Simulation summary

Al5Co3 (space group Im-3m, No. 229) by DFT (PBEsol) → net magnetization 0.07 μB per atom
HfTi2VO8 (space group Cmm2, No. 35) by DFT (PBE) → net magnetization 0.08 μB per atom
Bi2FeAlO6 (space group R3, No. 146) by PBE0 → net magnetization 0.50 μB per atom
C14 Laves phase TiFe2 (space group P63/mmc), -3% biaxial strain in the (0001) plane by LAK (remark: doubtful) → net magnetization 1.11 μB per atom
Mn6NaZnN2 (space group P4/mmm) by DFT (PBE) → net magnetization 1.05 μB per atom
MnS2 (space group Pnnm, No. 58), -0.75% uniaxial strain along [100] by r2SCAN meta-GGA → net magnetization 0.00 μB per atom
FeCl2 (space group C2/m, No. 12) by r²SCAN+rVV10 (remark: not the ground state) → net magnetization 0.00 μB per atom; vs measured: FeCl2 (R-3m): saturation moment per atom 1.467 μB (single crystal, in a saturating field, 4.2 K, saturation magnetisation above the metamagnetic transition)
Cr2GaAs (space group P2_1, No. 4) by DFT (PBEsol) → net magnetization 0.27 μB per atom
cubic CaVO3 (space group Pm-3m, No. 221), at 6 GPa by r2SCAN meta-GGA (remark: doubtful) → net magnetization 0.16 μB per atom
LiVSe2 (space group R-3m, No. 166) by DFT (PBE) → net magnetization 0.50 μB per atom
NiPS3 (space group C2/m, No. 12), +1% biaxial strain in the (001) plane by r2SCAN meta-GGA → net magnetization 0.00 μB per atom
TiVO4 (space group P2_1/c, No. 14), +1.5% biaxial strain in the (001) plane by WC → net magnetization 0.17 μB per atom
CoCu3 (space group R-3m, No. 166) by DFT (PBE) → net magnetization 0.37 μB per atom
ZrNbCrN3 (space group Imm2, No. 44), -0.75% biaxial strain in the (001) plane by DFT (PBEsol) → net magnetization 0.34 μB per atom
Nb2WReS8 (space group P3m1, No. 156) by DFT-LDA → net magnetization 0.00 μB per atom
TaCo (space group P-6m2, No. 187) by r2SCAN meta-GGA → net magnetization 0.66 μB per atom